First-principles data

PBE predicts that Ba2ZrTiO6 in Amm2 (+3% biaxial strain in the (001) plane) has an electron effective mass of 1.47 m0.
LAK predicts that CsCl-type FeSi has a Debye characteristic temperature from elastic data of 654.1 K. In experiments on FeSi (phase not stated), the Debye temperature is 680 K (from elastic constants, calculated from measured elastic constants).
r²SCAN predicts that L10-ordered GaMn has a volume of 14 Å3/atom.
PET-OMat-S (machine-learned potential) gives MgMnS2 in C2/m a formation energy from the elements of -1.0 eV atom⁻¹.
BLYP gives Al8Mn4Ta in I4/mmm a near-Fermi-level density of states (DOS, window half-width ≈ 0.4 eV) of 0.798 states/eV per atom.
PBEsol gives Ba2Nb2O7 in Cmc21 an electron effective mass of 0.87 m0.
PBEsol predicts that L10 PdPt in P4/mmm (under biaxial strain of -0.5% in the (001) plane) has a lowest zone-center optical phonon frequency (negative if imaginary) of 148.6 cm-1.
GFN1-xTB (tight binding) gives GeSi in Pmma (under biaxial strain of +1.2% in the (100) plane) a volume of 23 Å3/atom.
PBEsol gives Bi2Ge2Te5 in Cm a volume of 31 Å3/atom.
PBEsol gives CdIn4O8Zn in F-43m (-0.75% [001] uniaxial strain) a volume of 14 Å3/atom.
PBE predicts that AlAsGaN in P3m1 has a formation energy from the elements of -0.3 eV atom⁻¹.
PBEsol gives NiAs-type PdTe (remark: without LO-TO splitting) an ω_max(Γ) of 186 cm-1.
PBE gives MgS2Zn in P4/mmm (keeping the MgZnSe2 lattice) a GH of 23.99 GPa, an E_Hill of 59.35 GPa, a stiffness matrix element C11 of 85.28 GPa, a stiffness matrix element C12 of -4.08 GPa, a stiffness matrix element C13 of 31.34 GPa and a stiffness matrix element C33 of 50.37 GPa.
MACE-MPA-0 (machine-learned potential) gives AlN3ScY in Imm2 (remark: without LO-TO splitting) an ω_max(Γ) of 587 cm-1.
MACE-MPA-0 (machine-learned potential) predicts that stannite Cu2ZnSiS4 in I-42m has a GH of 32.72 GPa, an E_Hill of 86.13 GPa, a stiffness matrix element C11 of 106.4 GPa, a stiffness matrix element C12 of 67.57 GPa, a stiffness matrix element C13 of 64.27 GPa and a stiffness matrix element C33 of 99.35 GPa.
PBE gives cubic perovskite BaO3Sn (Amm2 starting geometry) a calculated VBM–CBM gap of 0.8 eV. In the lab, it shows a band gap of 3.15 eV (powder, diffuse reflectance).
PET-OMAD-S (machine-learned potential) predicts that A15 SnTa3 has a formation energy from the elements of -0.1 eV atom⁻¹.
PBE gives Co7Fe9 in Pm-3m (-2.4% [110] uniaxial strain) (remark: doubtful) a strain-induced change in total energy of 5.695 meV/atom.
PET-MAD-S 1.6 (machine-learned potential) predicts that Ga3Al2N5 in I-4m2 (+1% uniaxial strain along [100]) has a strain-induced change in total energy of 0.964 meV/atom and a σ_uniaxial (tensile > 0) of 2.901 GPa.
PBEsol predicts that ReSe4Ta in P-6m2 (at p = 1.5 GPa) has a near-Fermi-level density of states (DOS, window half-width ≈ 0.2 eV) of 0.771 states/eV per atom.
PBEsol gives a sheet of W2Se3Te (-1.5% uniaxial strain in its plane, at right angles to a shortest lattice vector) (remark: doubtful) a VBM depth below vacuum of 5.2 eV.
PBEsol gives willemite-II N4Si3 (-0.75% [111] uniaxial strain) (remark: doubtful: the k-points may have missed a band edge, or a crossing of bands) an electron effective mass of 0.58 m0. Measurements on N4Si3 (amorphous) find an electron mass of 0.5 m_e (film, approximate value).
PBE predicts that C3PbSi2 in Imm2 (+1.6% [010] uniaxial strain) has an a of 3.279 Å, a lattice parameter b of 10.07 Å, a unit cell dimension c of 4.678 Å, a ρ of 6.437 g/cm3, a mean nearest-neighbor separation of 1.961 Å and a shortest center-to-vertex distance in the C coordination polyhedron of 1.898 Å.
SevenNet-0 (machine-learned potential) predicts that BaO2SSn in P4/mmm has a volume of 18 Å3/atom.